AM05 gives 2H-GeC a calculated smallest direct gap of 2.923 eV. GW (G0W0 from PBE) predicts that RbNbO3 in Amm2, No. 38 (on the lattice of KNbO3) has a calculated smallest direct gap of 3.816 eV. GGA-PBE gives Hf3ZrO8 in P-4m2 (-3% biaxial strain in the (001) plane, other dimensions held) a calculated smallest direct gap of 4.511 eV. HSE06@PBE predicts that ZnRh2O4 spinel has a calculated smallest direct gap of 2.650 eV. As measured, it has a band gap of 2.2 eV (spinel, approximate value). HSE06@PBE predicts that fluorite CdF2 in Fm-3m (on the lattice of CaF2) has a calculated smallest direct gap of 5.582 eV. Experiment gives unstrained CdF2 (Fm-3m) a smallest direct gap of 8.7 eV. r²SCAN predicts that CdZn2O3 in Cm, No. 8 (+2.25% shear strain between [100] and [010]) has a calculated smallest direct gap of 0.655 eV. LDA predicts that Pb3ZrSn2O9 in P4mm, No. 99 (on the lattice of Pb3ZrTi2O9) has a calculated smallest direct gap of 2.768 eV. GW (G0W0 from PBE) predicts that cubic KNbO3 (-1.6% uniaxial strain along [111]) has a calculated smallest direct gap of 3.047 eV.